Computed values

| compound | space group | theory | high-frequency dielectric constant ε_∞ (r2SCAN) | experiment |
|---|---|---|---|---|
| Ag3 Cu1 S1 Te1 | P2₁, monoclinic | r2SCAN | 14.96 | - |
| BiHg3SeS3Br | P213 | r2SCAN | 6.08 | - |
| Mg3 Mo1 N4 | P-6m2, hexagonal | r2SCAN | 9.86 | - |
| Al2 C4 Mg1 N8 | R-3m, rhombohedral | r2SCAN | 3.20 | - |
| Al1 In1 Sb2 | P-4m2, tetragonal | r2SCAN | 11.98 | - |
| O5 Sc2 Sr2 | C2/m, monoclinic | r2SCAN | 3.73 | - |
| SrZrO3 | Imma | r2SCAN | 4.24 | - |
| K2 O1 | C2/m, monoclinic | r2SCAN | 6.18 | - |
| Ga1 La1 Mg1 Te4 | Pnma, orthorhombic | r2SCAN | 7.51 | - |
| LuScAl2O6 | Pmc21 | r2SCAN | 3.98 | - |
| O1 Sr1 | Pm-3m, cubic | r2SCAN | 4.09 | O1 Sr1 (Fm-3m): electronic permittivity = 3.46 |
| SrCO3 | P-62c | r2SCAN | 2.43 | - |
| Au1 Cs8 Ga3 In5 Tl3 | P6₃, hexagonal | r2SCAN | 9.40 | - |
| In1 O4 Pa1 | P2/c, monoclinic | r2SCAN | 5.15 | - |
| Ca3 O9 Tl4 | Cm, monoclinic | r2SCAN | 5.40 | - |
| SrO2 | C2 | r2SCAN | 4.11 | - |